Simulation summary

Calculations on monoclinic tungsten triselenide (space group P2$_1$/c) with r2SCAN (remark: doubtful: it includes the strain energy of another functional's geometry) yield a ΔE$_f$ of -0.14 eV atom⁻¹. Calculations on hexagonal HfPt$_2$Ga (space group P6$_3$/mmc) with PET-MAD-S 1.6 (machine-learned potential) yield a ΔE$_f$ of -1.08 eV atom⁻¹. With PBEsol, we obtain for AuCuGa2Se4 (space group I-4) a ΔE$_f$ of -0.37 eV atom⁻¹. Calculations on SnPb3STeSe2 (space group Pmm2) with r2SCAN yield a ΔE$_f$ of -0.55 eV atom⁻¹. Calculations on hexagonal FePd$_5$ (space group P$\bar{6}$2m) with HSE06 yield a ΔE$_f$ of -0.26 eV atom⁻¹. Calculations on orthorhombic Sr$_2$Mg$_4$Bi$_3$Sb (space group Amm2) with PBEsol yield a ΔE$_f$ of -0.57 eV atom⁻¹. Calculations on Mg2ZnO3 (space group P4/nmm) with RPA@r2SCAN yield a ΔE$_f$ of -2.59 eV atom⁻¹. With PBEsol, we obtain for rhombohedral Ba$_2$OS (space group R$\bar{3}$m) a ΔE$_f$ of -2.27 eV atom⁻¹. In experiments on Cu2Sb (P4/nmm), the formation enthalpy is -12 kJ/mol (thermochemical compilation). With MS-PBEl, we obtain for cuprostibite (dicopper antimonide) a ΔE$_f$ of -0.02 eV atom⁻¹. With MACE-MPA-0 (machine-learned potential), we obtain for InGa2AlSb4 (space group Amm2) a ΔE$_f$ of -0.14 eV atom⁻¹. With PBEsol, we obtain for tetragonal BeAgVO$_4$ (space group I$\bar{4}$) a ΔE$_f$ of -2.02 eV atom⁻¹. With PBEsol, we obtain for tetragonal Au$_2$MgZnAs$_2$ (space group P$\bar{4}$m2) a ΔE$_f$ of -0.09 eV atom⁻¹. With PBEsol, we obtain for trigonal Cd$_2$MgSeTe$_2$ (space group P3m1) a ΔE$_f$ of -0.59 eV atom⁻¹. With r2SCAN, we obtain for tetragonal ordered Cd$_{0.6}$Zn$_{0.4}$S (space group I$\bar{4}$m2) a ΔE$_f$ of -0.88 eV atom⁻¹. With HSE06, we obtain for monoclinic LiAgIn$_2$Se$_2$S$_2$ (space group C2) a ΔE$_f$ of -0.80 eV atom⁻¹. Calculations on monoclinic LiAuO$_2$ (space group C2/m) with r2SCAN yield a ΔE$_f$ of -0.98 eV atom⁻¹.